First-principles data

## TaNbC<sub>2</sub> (space group P3m1), neutral point defect v<sub>Nb</sub>, pure-element reservoirs, 36-atom supercell
PET-OMat-S (machine-learned potential) results
defect formation enthalpy ΔH<sub>f</sub>: 4.92 eV

## RuS<sub>2</sub> (space group Pnnm), (100) facet, slab thickness = 6.8 Å
PBEsol results
surface energy σ: 2.04 J/m^2

## ZrS2 (space group P-3m1), sheet, 2 layers
HSE06@PBE results
E<sub>vac</sub> − E<sub>CBM</sub>: 4.91 eV

## vacancy-ordered double perovskite Cs<sub>2</sub>TiCl<sub>6</sub>, point defect O<sub>Cl</sub>, sublattice concentration 1/24
PBE0 results
theoretical widest band gap in the vicinity of the Fermi level: 3.040 eV
theoretical occupied-unoccupied gap: 1.127 eV
total spin magnetic moment of the cell: 1 μ_B
highest spin magnetic moment among all atomic sites: 0.390 μ_B
experiment: Cs2TiCl6 (Fm-3m): optical gap 2.54 eV (film, optical absorption onset)

## In<sub>3</sub>W (space group Fm-3m)
PBEsol results
remark: doubtful: it includes the strain energy of another functional's geometry
enthalpy of mixing ΔH<sub>mix</sub> with respect to pure Im-3m tungsten and Im-3m indium: 873.9 meV atom⁻¹

## 24H-CdI2 (space group P3m1), sheet, 4 layers
SCAN results
E<sub>vac</sub> − E<sub>CBM</sub>: 3.87 eV

## BN (space group F-43m), (110) surface, 7.7 Å film
revTPSS results
remark: doubtful: it includes the strain energy of another functional's geometry
surface energy σ: 2.89 J/m^2

## wurtzite MgTe (space group P6<sub>3</sub>mc), (10-10) facet, slab thickness = 11.9 Å
LDA results
theoretical minimum direct band gap: 2.430 eV
experiment: bulk MgTe (β, wurtzite, P63mc): band gap 3.49 eV (direct)

## Cs<sub>2</sub>PtC<sub>2</sub> (space group P-3m1), point defect Ir<sub>Pt</sub>, sublattice concentration 1/6
r2SCAN results
a-axis lattice constant: 5.711 Å
c lattice constant: 5.210 Å
average bond length at the dopant site (2 nearest neighbors): 1.966 Å
change in cell volume per atom: 0.412 %

## Zr<sub>2</sub>RuPtNi<sub>2</sub>Si<sub>4</sub> (space group C222)
PBE results
electronic density of states near the Fermi level (within about 0.4 eV): 0.531 states/eV per atom
polycrystalline shear modulus in the Voigt-Reuss-Hill approximation: 84.09 GPa
Hill-averaged Young's modulus: 218.2 GPa
highest Γ-point phonon frequency of the simulation cell: 514.6 1/cm
mixing enthalpy with respect to I-4m2 ZrRuNiSi<sub>2</sub> and I-4m2 ZrPtNiSi<sub>2</sub>: -8.468 meV atom⁻¹

## rock salt CaTe, (001) facet, slab thickness = 15.7 Å
PBEsol+D3(BJ) results
ionization potential: 4.62 eV

## Na2MgSeS (space group I212121)
PBEsol results
polycrystalline shear modulus in the Voigt-Reuss-Hill approximation: 11.34 GPa
Hill-averaged Young's modulus: 29.63 GPa
highest Γ-point phonon frequency of the simulation cell: 320.4 1/cm
mixing enthalpy with respect to P-4m2 Na<sub>2</sub>MgSe<sub>2</sub> and P-4m2 Na<sub>2</sub>MgS<sub>2</sub>: 0.459 meV atom⁻¹
isotropic Poisson ratio (VRH): 0.306
longitudinal acoustic velocity (polycrystalline average): 4.193 km/s

## AgCrSeTe (space group R3m)
vdW-DF-cx results
electronic density of states near the Fermi level (within about 0.2 eV): 0.429 states/eV per atom
Fermi-surface average of v<sub>F</sub>: 3.735 10⁵ m/s
spin polarization P close to the Fermi level: 97.12 %
highest spin magnetic moment among all atomic sites: 3.179 μ_B

## Fe<sub>4</sub>Ni (space group I4/m), (110) facet, slab thickness = 13.3 Å
PBEsol results
surface energy σ: 2.99 J/m^2

## TaNb2C3 (space group I4/mmm), (001) surface, 6.7 Å film
SCAN results
electronic density of states near the Fermi level (within about 0.2 eV): 0.348 states/eV per atom

## chalcopyrite CuInSe<sub>2</sub> (space group I-42d), point defect Cd<sub>In</sub>, sublattice concentration 1/8
PBEsol results
a-axis lattice constant: 5.743 Å
c lattice constant: 11.64 Å
average bond length at the dopant site (4 nearest neighbors): 2.623 Å
change in cell volume per atom: -0.343 %